DFT results

Calculations on L12 Pt₃Sn (-0.5% biaxial strain in the (111) plane) with vdW-DF-C09 yield a lowest zone-centre optic mode frequency (negative when imaginary) of 87.75 1/cm.

Calculations on BaSc₂Te₄ in Cccm, #66 with r2SCAN meta-GGA yield an orientationally averaged effective hole mass (harmonic average) of 1.059 mₑ.

With SOGGA, we obtain for K₃NaMoWO₈ in P3m1, #156 (+1% uniaxial strain along [11-20], other dimensions held) (remark: doubtful: the cells may differ in a second way, such as a distortion that only some of them made, so their differences needn't come from the stated change) an E_strain of -0.091 meV/atom and a uniaxial stress (tension positive) of 0.401 GPa.

Calculations on In₃AlSe₆ in R3, #146 (on the lattice of In3AlS6) with HSE06 hybrid DFT yield a calculated smallest direct gap of 1.946 eV.

With HSE06 hybrid DFT, we obtain for Sr₂PdIn₃ in Cm, #8 a cell volume per atom of 28.0 Å³ per atom.

With mBEEF, we obtain for MgScInS₄ in Imma, #74 an E_f of -1.48 eV atom⁻¹.

With DFT (PBEsol), we obtain for Al₃As₂Sb in P31m, #157 a calculated energy gap of 0.80 eV.

Calculations on BaAg₂S₂ in P3̄m1, #164 with PET-OMAD-S (machine-learned potential) yield a cell volume per atom of 22.9 Å³ per atom. Measurements on it find a volume of 23.97 Å³/atom (diffraction).

With rev-vdW-DF2, we obtain for 2H-niobium(IV) sulfide in P6₃/mmc, #194 (+6.75% shear strain between [1-100] and [0001]) a density of states N(E) averaged over approximately E_F ± 0.2 eV of 0.913 states/eV per atom, an E_strain of 4.393 meV/atom and a stress in shear of 0.914 GPa.

Calculations on Ta₂CoNi₃ in R3̄m, #166 with DFT-LDA yield a density of states N(E) averaged over approximately E_F ± 0.4 eV of 1.210 states/eV per atom.

Calculations on Hf₂SSe₂Te in P3m1, #156 with HSE06+D3(BJ) (remark: without LO-TO splitting) yield a highest phonon wavenumber at q = 0 (without LO–TO splitting) of 311 1/cm.

With r2SCAN meta-GGA, we obtain for PtPd₆Au in Fm3̄m, #225 a bulk resistivity at room temperature of 11.1 μΩ-cm.

With r2SCAN meta-GGA, we obtain for TiBiS₂ in P6̄m2, #187 (+1.8% shear strain between [11-20] and [0001]) (remark: without LO-TO splitting) a highest phonon wavenumber at q = 0 (without LO–TO splitting) of 390 1/cm.

Calculations on LaCu₂Ga₃ in P6/mmm, #191 (+0.8% biaxial strain in the (10-10) plane) with r2SCAN meta-GGA (remark: without LO-TO splitting) yield a highest phonon wavenumber at q = 0 (without LO–TO splitting) of 241 1/cm.

Calculations on wolframite-type GaTaO4 in P2/c (+2.4% biaxial strain in the (001) plane, other dimensions held) with G0W0+BSE (remark: doubtful: the k-points may have missed a band edge, or a crossing of bands) yield a binding energy of the first direct exciton of 0.551 eV.

With r2SCAN+SOC, we obtain for ZrTaAlC in P6₃mc, #186 a density of states N(E) averaged over approximately E_F ± 0.2 eV of 0.316 states/eV per atom.

Calculations on half-Heusler sodium zinc antimonide in F4̄3m, #216 with mTASK yield an electron effective mass of 0.06 mₑ.

With DFT-LDA, we obtain for SnGeSe₃ in P2₁/c, #14 (remark: doubtful: it includes the strain energy of another functional's geometry) an E_f of -0.29 eV atom⁻¹.

With r2SCAN meta-GGA, we obtain for rock-salt NaBr in Fm-3m (at 1.5 GPa) a cell volume per atom of 24.4 Å³ per atom. As measured, NaBr (Fm-3m) at ambient pressure has a volume of 26.65 Å³/atom (305 K, diffraction).

Calculations on Pt₂IrZn in Cmmm, #65 (on the lattice of Pt2NiZn) with DFT (PBEsol) yield a density of states N(E) averaged over approximately E_F ± 0.2 eV of 0.643 states/eV per atom, a mean magnitude of the group velocity on the Fermi surface of 5.602 10⁵ m/s, a direction-averaged Drude plasma frequency of 7.465 eV and a bulk resistivity × MFP, directional mean of 6.412 10⁻¹⁶ Ω m².

With DFT (PBEsol), we obtain for CsNaPdH₂ in I4mm, #107 (+1.5% biaxial strain in the (001) plane) (remark: without LO-TO splitting) a highest phonon wavenumber at q = 0 (without LO–TO splitting) of 1769 1/cm.

With DFT (PBEsol), we obtain for cooperite (platinous sulfide) (+1% uniaxial strain along [100]) a cell volume per atom of 18.4 Å³ per atom. Measurements on unstrained PtS (P42/mmc) find a volume of 18.36 Å³/atom (diffraction).

Calculations on BaSrCaS₃ in C2/m, #12 with r2SCAN meta-GGA yield an average high-frequency dielectric constant of 4.455 and a polarization-averaged long-wavelength refractive index of 2.111.

Calculations on ZnPt₂In in Pmm2, #25 (+1% biaxial strain in the (010) plane) with r2SCAN+SOC yield a cell volume per atom of 16.2 Å³ per atom.